Computed values

TiMoSe₂Te₂ (P3m1) / PBEsol+DMFT / largest screened d-shell local moment in the paramagnetic phase: 0.138 Bohr magnetons / largest unscreened (instantaneous) d-shell local moment: 1.793 Bohr magnetons / quasiparticle mass enhancement: 1.133
K2NbCl2Br4 (C2/m) / PBEsol+DMFT / largest screened d-shell local moment in the paramagnetic phase: 0.940 Bohr magnetons / largest unscreened (instantaneous) d-shell local moment: 1.646 Bohr magnetons
NiPt₂Zn (P4/mmm) / DFT-LDA (remark: doubtful: it includes the strain energy of another functional's geometry) / E_form: -0.29 eV/atom
CoNiInSb (Pmn21) / vdW-DF-C09 / mean atomic volume: 17.0 A^3/atom
Ba2Cu2BiAs (P-3m1), 2 + 2 superlattice / PET-MAD-S 1.6 (machine-learned potential) / bulk modulus K: 50 GPa
YLu (P3̄m1), 2 + 2 superlattice / DFT (r2SCAN) / density: 7.029 g/cm^3 / mean nearest-neighbour distance: 3.430 angstrom / cell length a: 3.590 angstrom / c-axis length: 11.17 angstrom / mean nearest-neighbour (NN) distance of lutetium for a coordination number of 12: 3.510 angstrom / mean nearest-neighbour (NN) distance of yttrium for a coordination number of 12: 3.558 angstrom
BaSrCaMgCd₂Sb₂As₂ (Cm), 2 + 2 superlattice / hybrid DFT (HSE06) / density: 5.217 g/cm^3 / mean nearest-neighbour distance: 2.935 angstrom / cell length a: 18.28 angstrom / unit-cell edge length b: 4.483 angstrom / c-axis length: 14.10 angstrom / conventional-cell β: 90.48 °
TiCrAu₁₀ (Pmmm), 1 + 1 superlattice / BLYP (remark: doubtful: it includes the strain energy of another functional's geometry) / E_form: -0.03 eV/atom
orthorhombic nickel germanide / optB86b-vdW / mean atomic volume: 13.6 A^3/atom [experiment: volume 13.40 Å³/atom (diffraction)]
NiSnBi₂ (P3m1) / WC (remark: doubtful: it includes the strain energy of another functional's geometry) / E_form: 0.29 eV/atom
zirconium titanate (Pmma), 2 + 2 superlattice / rigid-ion Morse (force field) / mean atomic volume: 11.8 A^3/atom
Fe₆RuIr (P3̄m1), 2 + 2 superlattice / DFT (r2SCAN) / mean atomic volume: 10.9 A^3/atom
CdSnSe (Cmme) / DFT (PBEsol) / R(589 nm): 67.85 % / 589 nm refractive index: 3.861 / absorption index k at 589 nm: 4.941 / 193 nm refractive index: 0.731 / absorption index k at 193 nm: 1.579
manganese monoboride (I4₁/amd) / DFT (PBEsol) / magnetization M: 0.73 μB per atom [experiment: MnB (Pnma): saturation moment per atom 0.96 μB]
BaCoRhAsP (C222), 1 + 1 superlattice / DFT (r2SCAN) / E_form: -0.86 eV/atom
AgGa₃As₂Se₂ (P4̄m2) / DFT (r2SCAN) / electron band mass: 0.06 m_0
PdPbS (Pca2₁) / DFT (PBEsol) / E_form: -0.38 eV/atom
Cs5KSbAs (P3m1), 2 + 2 superlattice / hybrid DFT (HSE06) / calculated bandgap: 0.39 eV
Hf₃Ru₂Ir (P4/mmm) / DFT (r2SCAN) / mean atomic volume: 17.0 A^3/atom
MnCo₂Ge (Fm3̄m) / DFT (PBEsol) / calculated bandgap: 0.00 eV [experiment: band gap 0 eV (L21 Heusler, metallic, no gap)]
1T-zirconium ditelluride / HSE06+D3(BJ) / calculated bandgap: 0.00 eV
Zn2TaN3 (Cmc21) / DFT-LDA (remark: doubtful: it includes the strain energy of another functional's geometry) / E_form: -0.97 eV/atom
Cd2SiGeN4 (I-4), 1 + 1 superlattice / PET-OMAD-S (machine-learned potential) / mean atomic volume: 12.4 A^3/atom
LaRuIrAsSi (P4mm), 2 + 2 superlattice / HSE12s+SOC / density of states N(E) averaged over approximately E_F ± 0.4 eV: 0.338 states/eV per atom
Ba₂Co₃Rh₃Pb₄ (P6/mmm), 1 + 1 superlattice / PBEsol+DMFT / largest screened d-shell local moment in the paramagnetic phase: 0.650 Bohr magnetons / largest unscreened (instantaneous) d-shell local moment: 1.442 Bohr magnetons / quasiparticle mass enhancement: 2.214
silicon diselenide (I4̄2d) / hybrid DFT (HSE06) / calculated bandgap: 3.49 eV [experiment: SiSe2 (phase not stated): band gap 2.4 eV]
MnSeS (P3m1), 1 + 1 superlattice / mBEEF (remark: doubtful: it includes the strain energy of another functional's geometry) / E_form: -0.59 eV/atom
PdNi₃ (P6₃/mmc) / DFT (r2SCAN) / magnetization M: 0.63 μB per atom [experiment: Ni0.75Pd0.25 (alloy, Fm-3m): saturation moment per atom 0.59 μB]
TaTiRu2 (Pmma), 1 + 1 superlattice / hybrid DFT (HSE06) (remark: doubtful: it includes the strain energy of another functional's geometry) / E_form: -0.37 eV/atom
MgPb₂SnSe₄ (C2/m) / DFT (PBEsol) (remark: doubtful: the gap is so narrow that the bands may be inverted) / harmonic mean of the directional hole effective masses: 0.144 m_0
HZO (Pm), 1 + 1 superlattice / DFT (r2SCAN) / mean atomic volume: 11.3 A^3/atom
cubic barium zirconate (Pm3̄m) / PBEsol0 / calculated bandgap: 5.41 eV [experiment: band gap 5.3 eV (cubic perovskite)]